Simulation summary

Task: estimate the r²SCAN result for wurtzite aluminum arsenide (space group P63mc, hexagonal).
Answer: volume 22.9 Å³ per atom
In the lab, AlAs (F-43m) shows a volume of 22.67 Å³/atom (diffraction).

Task: estimate the GGA-PBE result for orthorhombic La2YAl3O9 (space group Cmmm, orthorhombic).
Answer: formation energy -3.24 eV per atom

Task: estimate the GGA-PBEsol result for an atomically thin sheet of MgMnBr4.
Answer: formation energy -1.26 eV per atom

Q: What does PET-OMat-S (machine-learned potential) give for orthorhombic GaAlN2 (space group Pmn21, orthorhombic) (+1.2% [100] uniaxial strain)?
A: The volume is 11.3 Å³ per atom.

Task: estimate the GFN1-xTB (tight binding) result for rhombohedral CoNi4Si10 (space group R-3m, rhombohedral) (+1.5% [0001] uniaxial strain).
Answer: energy relative to the unstrained cell 0.796 meV/atom and uniaxial stress, positive in tension 0.821 GPa

Q: What does MACE-MPA-0+D3(BJ) (machine-learned potential) give for MgZnSe2 (space group P3m1) (P3m1 order with 38% unlike pairs)?
A: The energy relative to the P3m1 order with 25% unlike pairs is 2.109 meV/atom.

Task: estimate the r²SCAN result for trigonal MgZn2O3 (space group P3m1, trigonal) (P3m1 site ordering, fraction of unlike pairs = 17%).
Answer: theoretical band gap 1.70 eV
In the lab, MgZn2O3 (alloy, P63mc) shows a band gap of 3.99 eV (film, optical transmission).

Q: What does GGA-PBEsol give for kesterite CZTSe (space group I-4, tetragonal) (-1.5% (001) biaxial strain)?
A: The volume is 22.4 Å³ per atom.
Experiment gives unstrained Cu2ZnSnSe4 (I-42m) a volume of 22.93 Å³/atom (diffraction).